AgC4N3 (silver(I) tricyanomethanide) (space group Ima2), -0.8% biaxial strain in the (010) plane | MACE-MPA-0+D3(BJ) (machine-learned potential) | average volume per atom 15 A^3/atom
α-Bi2SeO5 | DD-RSH-CAM | computed E_g 4.9 eV
barium hafnium titanium oxide (Ba4Hf3TiO11) (space group P4mm) | DFT (r2SCAN) | enthalpy of formation -3.4 eV/atom
tetragonal Fe2B (space group I4/mcm) | DFT (LDA) (remark: doubtful) | average volume per atom 8 A^3/atom [experiment: volume 9.24 Å³/atom (diffraction)]
intermetallic Ba2Pd2Ag (space group C2/c) | DFT-PBEsol | average volume per atom 26 A^3/atom
full-Heusler ZrCo2Ga (space group Fm-3m), +1% biaxial strain in the (001) plane | PET-OMat-S (machine-learned potential) | energy difference ΔE with respect to the unstrained lattice 2.030 meV per atom | mean in-plane stress σ_∥ (positive = tensile) 2.300 GPa
RbIF (space group I4/mmm), on the lattice of CsIF | PBE0 | computed minimum direct energy gap 3.453 eV
Mn2CoS2O4 (space group Cm), +1.6% uniaxial strain along [010] | hybrid DFT (HSE06) | magnetization M 0.7 μB/atom
Cu2TiN2 (space group P-3m1) | r2SCAN+SOC | enthalpy of formation -0.5 eV/atom
Cd3HgS4 (space group R3m), +2% biaxial strain in the (11-20) plane | hybrid DFT (HSE06) | onset of the high-absorption region (α ≥ 10/μm) 2.946 eV | R(589 nm) 19.38 % | n at 589 nm 2.524 | absorption index k at 589 nm 0.324 | n at 193 nm 2.761 | absorption index k at 193 nm 1.190
calcium zirconium tin sulfide (Ca2ZrSnS6) (space group P21/c), +1.6% biaxial strain in the (001) plane | PET-OMat-S (machine-learned potential) | energy difference ΔE with respect to the unstrained lattice 4.440 meV per atom | mean in-plane stress σ_∥ (positive = tensile) 1.903 GPa
silver lanthanum arsenide (Ag3LaAs2) (space group P-3m1) | DFT (LDA) | enthalpy of formation -0.5 eV/atom
indium hafnium carbide (In2HfC) (space group P63/mmc) | BEEF-vdW | compression modulus 92 GPa
C8H6F3NO (space group P-1), at 4.5 GPa | r2SCAN+D3(BJ) | ΔV/V -17.31 %
magnesium zinc chloride (MgZn2Cl6) (space group C2/m), -0.75% biaxial strain in the (001) plane | vdW-DF-cx (remark: doubtful) | harmonic mean of the directional hole effective masses 1.132 m0
TiAg (space group Pm-3m), on the lattice of TiRu | hybrid DFT (HSE06) (remark: doubtful) | magnetization M 0.5 μB/atom